Computed values

Compound & Symmetry & Case & Functional & Remark & Result & expt. \\
\hline
FeV(BO$_3$)$_2$ & #155 & - & r²SCAN+U & - & shear modulus 101 GPa; Young's modulus 258 GPa & - \\
FeGa$_3$ (iron trigallide) & #13 & - & r2SCAN & - & largest atomic moment 2.30 μB; magnetisation 0.00 T; size of the spin polarisation at Fermi level 0.00 %; lead of parallel spins over the best other order -51 meV per magnetic atom & - \\
Mg-Fe-Al compound MgFeAl$_2$ & #63 & - & r2SCAN & - & density 3.45 g/cm³; cohesive energy 3.40 eV/atom; states at Fermi level 0.434 per eV per atom & - \\
rutile MgF2 & P42/mnm & - & r2SCAN & - & density 3.18 g/cm³; energy above competing phases -3803 meV/atom; cohesive energy 4.99 eV/atom & density = 3.18 g/cm³ (Irtran 1), cohesive energy = 352 kcal/mol, or 5.088 eV per atom \\
Ba2CrRuO6 & #225 & - & r2SCAN & - & net magnetic moment 0.00 μB per atom & - \\
LaTiSbS$_6$ & #11 & - & r²SCAN+rVV10 & - & net magnetic moment 0.00 μB per atom & - \\
NbPSe & #166 & - & r²SCAN+rVV10 & - & volume 20.2 Å³ per atom & NbPSe (Immm): volume = 17.15 Å³/atom (diffraction) \\
calcium titanium oxide (Ca$_3$TiO$_5$) & #194 & - & r2SCAN & - & formation energy -3.20 eV per atom & - \\
Mg2Mn2C3 & C2/m & (201) surface & r2SCAN & - & surface energy 1.42 J/m² & - \\
K4(S2)(CO3) & P-6m2 & - & HSE06 & - & computed least direct gap 3.43 eV & - \\
palladium gallium selenide (PdGa$_2$Se$_4$) & #87 & - & r²SCAN+rVV10 & - & volume 23.4 Å³ per atom & - \\
Be$_5$SiC$_2$N$_2$ & #59 & - & r2SCAN & - & formation energy -0.56 eV per atom & - \\
BaGeIrO$_6$ & #149 & - & HSE06 & - & computed least direct gap 1.71 eV & - \\
niobium manganese cobalt silicide (Nb$_4$Mn$_6$CoSi) & #164 & (01$\bar{1}$3) face, without spin polarization & PBEsol & - & surface energy 3.14 J/m² & - \\
Ta2Co9Si & P-3m1 & (0001) surface & r2SCAN & - & surface energy 2.29 J/m² & - \\
rhombohedral holmium oxyfluoride & - & - & r²SCAN+rVV10 & - & formation energy -4.34 eV per atom & formation enthalpy = -1220 kJ/mol (powder, 298 K, oxide melt drop solution calorimetry) \\
Cu2OF2 & Fddd & - & r²SCAN+U+rVV10 & - & lead of the best altermagnetic order over the best other -5.2 meV per magnetic atom & - \\
gallium molybdenum oxide (Ga$_2$MoO$_5$) & #15 & - & r2SCAN & the magnetic order is undecided & largest atomic moment 1.14 μB; magnetisation 0.06 T; size of the spin polarisation at Fermi level 8 %; lead of parallel spins over the best other order 0.0 meV per magnetic atom & - \\
Ti$_3$V$_2$Fe$_{10}$Sn$_2$Ge$_2$Sb & #139 & - & r2SCAN & - & computed band gap 0.00 eV & - \\
cesium bismuth bromide (CsBiBr$_2$) & #123 & - & r2SCAN & - & density 5.66 g/cm³; energy above competing phases 311 meV/atom; cohesive energy 2.45 eV/atom; states at Fermi level 0.42 per eV per atom & - \\
ZrSeS & #156 & - & r²SCANh & - & computed least direct gap 2.12 eV; computed band gap with spin-orbit coupling 1.39 eV; density 4.41 g/cm³; energy above competing phases 0 meV/atom & ZrSeS (alloy, P-3m1): band gap = 1.32 eV (optical absorption) \\
TaVSbTe6 & P2 & - & r²SCAN+rVV10 & the magnetic order is undecided & largest atomic moment 1.98 μB; magnetisation 0.07 T; size of the spin polarisation at Fermi level 53 % & - \\
CsTe$_3$I & #2 & - & r2SCAN & - & density 4.41 g/cm³; energy above competing phases 37 meV/atom; cohesive energy 2.42 eV/atom & - \\
Ag3Ga2P3 & Pm & - & r²SCAN+rVV10 & - & density 6.03 g/cm³; energy above competing phases 71 meV/atom; cohesive energy 3.47 eV/atom; states at Fermi level 0.13 per eV per atom & - \\
hafnium iron silicide (HfFe$_4$Si$_2$) & #58 & (0 2 1) face & r2SCAN & - & work function 4.25 eV & - \\
Ca$_2$LaAgFe$_4$O$_{12}$ & #155 & - & r2SCAN & - & volume 10.8 Å³ per atom & - \\
IrSiO$_4$ & #4 & - & PET-MAD, harmonic, on a structure that the potential relaxed and DFT didn't & - & lowest optical phonon at Γ (negative if imaginary) by a learned potential 32 cm⁻¹; highest phonon at Γ without the LO shift by a learned potential 1212 cm⁻¹; lowest phonon among the waves that double the cell (negative if imaginary) by a learned potential 8 cm⁻¹; most imaginary phonon (negative, or 0 if there is none) by a learned potential 0 cm⁻¹; top of the phonon spectrum by a learned potential 1212 cm⁻¹; mean phonon frequency by a learned potential 483 cm⁻¹ & - \\
tetragonal pentamolybdenum trisilicide & - & - & r2SCAN & - & density 8.23 g/cm³; energy above competing phases -29 meV/atom; cohesive energy 5.66 eV/atom; states at Fermi level 0.50 per eV per atom & density = 8.14 g/cm³ (X-ray) \\
CaSiO$_3$ (calcium metasilicate) & #140 & - & the RPA on formation and cohesion (on r²SCAN's orbitals) & - & formation energy by the RPA -3.13 eV per atom; cohesive energy by the RPA 5.80 eV per atom & CaSiO3 (pseudo-wollastonite): formation enthalpy = -376.6 kcal/mol, or -3.266 eV/atom (298 K) \\
Na3Cu4O8 & C2/m & - & r2SCAN & the magnetic order is undecided & largest atomic moment 0.11 μB; magnetisation 0.07 T; size of the spin polarisation at Fermi level 97 % & - \\
nickel beryllium oxide (NiBe$_3$O) & #115 & - & r2SCAN & - & formation energy -1.34 eV per atom & - \\
LaNiBi & P63/mmc & - & r2SCAN & - & density 8.99 g/cm³; cohesive energy 4.32 eV/atom; states at Fermi level 0.295 per eV per atom & - \\